Measurements on undoped SnS2 (P-3m1) find a band gap of 2.31 eV. When Sn-site Bi (Bi_Sn) in 1T-stannic sulfide (substituted fraction x = 1/9) is calculated with r2SCAN50 (remark: doubtful: a hybrid seldom loses a moment, so this one has probably kept a false state from its start), the theoretical maximum bandgap in the neighbourhood of the Fermi energy is 1.751 eV, the theoretical energy gap between occupied and unoccupied states is 0.000 eV, the net spin magnetic moment per cell is 0.000 μ_B and the highest spin moment of any atom is 0.000 μ_B.

We ran PBEsol on BaFO4Ru in C2/m, no. 12 and found that its theoretical maximum bandgap in the neighbourhood of the Fermi energy is 1.878 eV and its theoretical energy gap between occupied and unoccupied states is 0.000 eV.

As measured, GaAl2N3 (alloy, P63mc) has a band gap of 4.87 eV (film, optical transmittance and reflectance). We ran r2SCAN on a neutral Ga-on-Al antisite (site 2 of 2) in GaAl2N3 in C2/m (48-atom cell) (remark: doubtful: the cell isn't fully relaxed) and found that its theoretical maximum bandgap in the neighbourhood of the Fermi energy is 3.327 eV and its theoretical energy gap between occupied and unoccupied states is 3.327 eV.

In the lab, undoped Bi2MoO6 (Pca21) shows an optical gap of 2.66 eV (powder, diffuse reflectance Tauc plot). When V substituting for Mo in Bi2MoO6 in P42/mnm (1 in 4) is calculated with HSE06, the theoretical maximum bandgap in the neighbourhood of the Fermi energy is 1.287 eV and the theoretical energy gap between occupied and unoccupied states is 0.000 eV.

When a neutral vacancy on the Cd sublattice (V_Cd) (site 4 of 7) in Cd7SSe2Te4 in Cm, no. 8 (simulation box of 28 atoms) is calculated with HSE06 (remark: doubtful: the moment doesn't fit the electron count, so bands are partly filled on this k-mesh), the theoretical maximum bandgap in the neighbourhood of the Fermi energy is 1.233 eV, the theoretical energy gap between occupied and unoccupied states is 0.000 eV, the net spin magnetic moment per cell is 1.5 μ_B and the highest spin moment of any atom is 0.421 μ_B.

We ran DD-r2SCANH on a neutral vacancy on the P sublattice (V_P) (site 3 of 4) in Al4CdP4Se in R3m, no. 160 (simulation box of 40 atoms) (remark: doubtful) and found that its theoretical maximum bandgap in the neighbourhood of the Fermi energy is 0.892 eV, its net spin magnetic moment per cell is 0.500 μ_B and its highest spin moment of any atom is 0.047 μ_B.

In experiments on Bi2MnTe4 (R-3m), the band gap is 0.17 eV (single crystal, 30 K, infrared interband onset). When Bi2MnTe4 in P-1, no. 2 is calculated with r2SCAN (remark: not the ground state), the theoretical maximum bandgap in the neighbourhood of the Fermi energy is 0.705 eV and the theoretical energy gap between occupied and unoccupied states is 0.705 eV.

When an iridium atom occupying a bismuth lattice site in rhombohedral perovskite BiAlO3 (doped with 25% iridium) is calculated with HSE06, the theoretical maximum bandgap in the neighbourhood of the Fermi energy is 3.382 eV and the theoretical energy gap between occupied and unoccupied states is 3.382 eV.

When a neutral interstitial Li atom (Li_i) in Cd2S5SeZn4 in Cm, no. 8 (simulation box of 36 atoms) is calculated with PBEsol+D3(BJ), the theoretical maximum bandgap in the neighbourhood of the Fermi energy is 1.167 eV and the theoretical energy gap between occupied and unoccupied states is 0.000 eV.

In experiments on undoped LiNbO3 (R3c), the band gap is 3.76 eV (powder, diffuse reflectance). When Se substituting for Li in ferroelectric LiNbO3 in R3c (1 in 8) is calculated with HSE06, the theoretical maximum bandgap in the neighbourhood of the Fermi energy is 2.509 eV and the theoretical energy gap between occupied and unoccupied states is 0.000 eV.

When In6Ga2PtO8 in Fm-3m is calculated with HSE06, the theoretical maximum bandgap in the neighbourhood of the Fermi energy is 1.600 eV and the theoretical energy gap between occupied and unoccupied states is 1.600 eV.

As measured, CCuNS (R3m) has an optical gap of 3.6 eV (β, p-type, absorption edge at 345 nm, diffuse reflectance). When 3R beta-CCuNS in R3m, no. 160 is calculated with DD-RSH-CAM, the theoretical maximum bandgap in the neighbourhood of the Fermi energy is 4.547 eV and the theoretical energy gap between occupied and unoccupied states is 4.547 eV.

We ran mBEEF on Ra substituting for La (6-fold site) in La3AgO6 in P2/m (1 in 12) and found that its theoretical maximum bandgap in the neighbourhood of the Fermi energy is 1.431 eV and its theoretical energy gap between occupied and unoccupied states is 0.000 eV.

As measured, undoped CuBS2 (I-42d) has a band gap of 3.61 eV (powder, UV-Vis diffuse reflectance). We ran r2SCANh on Ag substituting for Cu in CuBS2 in I-42d (1 in 10) and found that its theoretical maximum bandgap in the neighbourhood of the Fermi energy is 2.630 eV and its theoretical energy gap between occupied and unoccupied states is 2.630 eV.

When Rb-site Cs (Cs_Rb) in GaHPRb in P3m1, no. 156 (substituted fraction x = 1/9) is calculated with optB88-vdW, the theoretical maximum bandgap in the neighbourhood of the Fermi energy is 1.370 eV and the theoretical energy gap between occupied and unoccupied states is 1.370 eV.

When Cd-site Cu (Cu_Cd) (site 1 of 3) in ordered Mg0.125Cd0.875O in P3m1, no. 156 (Cu doping level: 7.14%) is calculated with HISS, the theoretical maximum bandgap in the neighbourhood of the Fermi energy is 1.973 eV, the theoretical energy gap between occupied and unoccupied states is 1.973 eV, the net spin magnetic moment per cell is 1 μ_B and the highest spin moment of any atom is 0.805 μ_B.